DFT results

At the r²SCAN+U shifted to the HSE06 gap level, CoMn2O4 (space group P41) shows a n∞ of 2.52, a high-frequency dielectric constant ε∞ of 6.33, a refractive index at 589 nm of 3.23, a birefringence in the long-wavelength limit of 0.056, a refractive-index anisotropy at 589 nm of 0.016 and a direct optical absorption onset E_onset at 1 μm⁻¹ of 1.89 eV. At the r²SCAN+U shifted to the HSE06 gap level, Fe13O15 (space group P-1) shows a n∞ of 2.31, a high-frequency dielectric constant ε∞ of 5.34, a refractive index at 589 nm of 2.90, a birefringence in the long-wavelength limit of 0.135, a refractive-index anisotropy at 589 nm of 0.986 and a direct optical absorption onset E_onset at 1 μm⁻¹ of 2.01 eV. According to r²SCAN shifted to the HSE06 gap, PbTiO₃ (space group P2₁/m) has a n∞ of 2.21, a high-frequency dielectric constant ε∞ of 4.89, a refractive index at 589 nm of 2.29, a birefringence in the long-wavelength limit of 0.112, a refractive-index anisotropy at 589 nm of 0.126 and an Abbe's number of 21. Measurements on PbTiO3 (P4mm) find a refractive index of 2.668 (ceramic, at 633 nm, 300 K, ellipsometry) and an electronic permittivity of 7 (300 K). At the r²SCAN shifted to the HSE06 gap level, Rb2IrH7 (space group C2/c) shows a n∞ of 1.72, a high-frequency dielectric constant ε∞ of 2.94, a refractive index at 589 nm of 1.75, a birefringence in the long-wavelength limit of 0.022, a refractive-index anisotropy at 589 nm of 0.028 and an Abbe's number of 33.